{"formula": "orthorhombic MgRb2IBr3", "sg": "Immm", "case": "P = 1.5 GPa", "xc": "GGA-PBEsol", "volume per atom [A^3/atom]": 34.0}
{"formula": "rhombohedral Zn5Pb2S7", "sg": "R3m", "xc": "HSE", "volume per atom [A^3/atom]": 23.3}
{"formula": "tetragonal Sn3SeTe2", "sg": "I4/mmm", "case": "P = 4 GPa", "xc": "r²SCAN", "volume per atom [A^3/atom]": 28.5}
{"formula": "tetragonal GaNa3I4", "sg": "I4/mmm", "case": "+3% axial strain in the [110] direction", "xc": "r²SCAN", "volume per atom [A^3/atom]": 34.6}
{"formula": "monoclinic C7H8Cl2O4", "sg": "C2", "xc": "rVV10", "volume per atom [A^3/atom]": 11.0, "measured": "volume = 11.42 Å³/atom (100 K, diffraction)"}
{"formula": "hexagonal ordered Hf0.5Zr0.5CuGa", "sg": "P-6m2", "case": "P-6m2 ordered phase, 25% dissimilar pairs", "xc": "r²SCAN", "volume per atom [A^3/atom]": 16.3}
{"formula": "β-cristobalite silicon dioxide", "sg": "Fd-3m", "xc": "GGA-PBEsol", "volume per atom [A^3/atom]": 17.4, "measured": "volume = 15.04 Å³/atom (diffraction)"}
{"formula": "monoclinic SrGeN2O8", "sg": "C2/m", "xc": "MACE-MPA-0 (machine-learned potential)", "volume per atom [A^3/atom]": 11.7}